First-principles data

PET-OMAD-S (machine-learned potential) run on rhombohedral InGa3P3Sb (R3m, no. 160) finished: bulk modulus = 65 GPa
DFT (r2SCAN) run on D022 TaNi3 (I4/mmm) finished: lattice constant a = 3.599 Å, lattice constant c = 7.414 Å, density = 12.35 g/cm³, mean distance to the nearest neighbour = 2.545 Å, shortest distance from Ta to its first shell of neighbours = 2.545 Å, longest distance from Ta to its first shell of neighbours = 2.583 Å [expt.: a = 3.627, c = 7.455 Å (diffraction)]
DFT (r2SCAN) run on Cs4Au3Ag (Pmm2) finished: formation energy = -0.27 eV/atom
SevenNet-l3i5 (machine-learned potential) run on Ti3Ag5 (Amm2) finished: formation energy = 0.07 eV/atom
DFT-PBEsol run on tetragonal B7N4P3 (I-4m2, no. 119) finished: lowest optical phonon at the zone centre (negative if imaginary) = 185.7 cm⁻¹, mean lattice thermal conductivity at 300 K = 111.5 W/(m K), lattice thermal conductivity across the c axis at 300 K = 135.9 W/(m K), mean lattice thermal conductivity at 300 K with a single isotope of each element = 120.6 W/(m K)
hybrid DFT (HSE06) run on trigonal Sr3Ag2Mg2P4 (P-3m1, no. 164) finished: computed smallest direct gap = 1.286 eV
vdW-DF-cx run on SrCaC4N4S4 (C2) (remark: doubtful: it includes the strain energy of another functional's geometry) finished: formation energy = -0.52 eV/atom
HSE06+D3(BJ) run on monoclinic VF5 (Cc, no. 9), under 0.5 GPa pressure finished: computed band gap = 5.43 eV
DFT-PBEsol run on monoclinic Ba2Sb2O7 (C2/m, no. 12) finished: formation energy = -1.94 eV/atom
TASK run on rhombohedral MgHgS2 (R3m, no. 160) finished: electron effective mass = 0.21 m_e
PBEsol+D3(BJ) run on trigonal Sn7Ge4Si (P3m1, no. 156), +2.4% biaxial strain parallel to (0001) finished: density of states within about 0.4 eV of the Fermi level = 0.136 states/eV per atom
DFT (r2SCAN) run on tetragonal NbPtSi (P4/nmm, no. 129) finished: resistivity from phonons at 300 K (in the basal plane) = 54.53 μΩ cm, resistivity from phonons at 300 K (along c) = 20.78 μΩ cm, electron-phonon coupling constant λ = 0.539, electrons' mean free path at 300 K = 4.623 nm
GLLB-SC run on In2Si2O7 (C2/m), -2.4% uniaxial strain along [010], other dimensions held finished: computed smallest direct gap = 5.878 eV
DFT (r2SCAN) run on monoclinic AgCuC2 (C2/m, no. 12) finished: Poisson's ratio (Hill average) = 0.388, longitudinal speed of sound in a polycrystal = 5.249 km/s, transverse speed of sound in a polycrystal = 2.248 km/s, elastic Debye temperature = 334.3 K
r²SCAN+D3(BJ) run on trigonal HfSSe (P3m1, no. 156), (0001) plane strained biaxially by +2%, remaining dimensions unchanged finished: mean distance to the nearest neighbour = 2.611 Å, shortest distance from S to its first shell of neighbours = 2.559 Å, longest distance from S to its first shell of neighbours = 2.572 Å
DFT (r2SCAN) run on cubic AlLa (Pm-3m, no. 221) finished: density of states within about 0.2 eV of the Fermi level = 0.302 states/eV per atom, mean Fermi velocity = 5.327 10⁵ m/s, Drude plasma energy (mean over directions) = 3.134 eV, resistivity times mean free path, ρλ (mean over directions) = 35.56 10⁻¹⁶ Ω m²
DFT-PBEsol run on monoclinic MgBeCd4Se2Te4 (C2, no. 5) finished: lowest optical phonon at the zone centre (negative if imaginary) = 34.32 cm⁻¹
hybrid DFT (HSE06) run on rhombohedral NaAu2AlF6 (R-3, no. 148), lattice fixed to that of NaAg2AlF6 finished: computed smallest direct gap = 2.723 eV
rVV10 run on triclinic H2SeCl (P1, no. 1), under 2 GPa pressure finished: lattice constant a = 3.769 Å, lattice constant b = 5.781 Å, lattice constant c = 6.902 Å, density = 2.903 g/cm³, mean distance to the nearest neighbour = 1.416 Å, shortest distance from Cl to its first shell of neighbours = 1.338 Å
PBE0 run on rhombohedral GeH (R-3m, no. 166), lattice fixed to that of SiH finished: computed smallest direct gap = 3.254 eV
DFT-PBEsol run on rhombohedral PbIn4P4Se (R3m, no. 160) (remark: without LO-TO splitting) finished: highest zone-center phonon = 307 cm-1
DFT-PBEsol run on tetragonal MgBeSn2As4 (I-4, no. 82) (remark: without LO-TO splitting) finished: highest zone-center phonon = 496 cm-1
DFT (LDA) run on tetragonal TiGeSi (P4/mmm, no. 123), lattice fixed to that of WGeSi finished: density of states within about 0.2 eV of the Fermi level = 0.869 states/eV per atom
SevenNet-0 (machine-learned potential) run on orthorhombic MoPtNi2 (Pmm2, no. 25) finished: volume = 13.1 Å³/atom